Simulation summary

Experimentally, PtO2 (α, P-3m1) has a highest zone-centre phonon of 560 cm⁻¹ (Eg, highest of Raman-active modes only, Raman scattering). When PtO2 (space group R-3m) is calculated with rVV10 (remark: without LO-TO splitting), the highest phonon wavenumber at q = 0 (without LO–TO splitting) is 538 cm⁻¹.
Experimentally, unstrained MgTe (β, wurtzite, P63mc) has a static permittivity of 6.1. When zincblende magnesium telluride (+2.25% [001]/[110] shear strain) is calculated with DFT (r2SCAN), the static dielectric constant ε0 is 7.3.
We ran DFT (r2SCAN) on FeSi2 (space group Fm-3m) (-0.5% biaxial strain in the (111) plane) and found that its lowest optical phonon frequency at Γ (imaginary shown as negative) is 307.8 cm⁻¹.
As measured, unstrained HgSe (F-43m) has a highest zone-centre phonon of 133 cm⁻¹ (90 K, Raman scattering). When mercury selenide (space group Pnma) (-2.25% (100) biaxial strain, out-of-plane dimension fixed) is calculated with PET-OMAD-S+D3(BJ) (machine-learned potential) (remark: doubtful: it relaxed to a cell whose proportions differ from the given one's by over 8%; without LO-TO splitting), the highest phonon wavenumber at q = 0 (without LO–TO splitting) is 204 cm⁻¹.
We ran DFT (r2SCAN) on Mg4SSe3 (space group Pm-3m) (+0.8% uniaxial strain along [110]) (remark: doubtful: the k-mesh, or the interpolation on it, may be too coarse) and found that its average lattice thermal conductivity at 300 K is 7.541 W/mK and its average lattice thermal conductivity of the isotopically pure crystal at 300 K is 7.627 W/mK.
When CsK2Rb2F5 (space group C2/m) (-3% strain along the [001] axis, no transverse cell relaxation) is calculated with DFT (r2SCAN), the lowest optical phonon frequency at Γ (imaginary shown as negative) is 51.87 cm⁻¹, the direction-averaged optical dielectric constant is 2.094 and the polarization-averaged long-wavelength refractive index is 1.447.
We ran PET-OMat-S+D3(BJ) (machine-learned potential) on zirconia (space group C2/m) and found that its maximum zone-centre vibrational frequency of the computational cell is 803.7 cm⁻¹.
When Sr3Sc2O6 (space group I4/mmm) (+2.4% (001) biaxial strain, out-of-plane dimension fixed) is calculated with DFT (r2SCAN) (remark: without LO-TO splitting), the highest phonon wavenumber at q = 0 (without LO–TO splitting) is 681 cm⁻¹.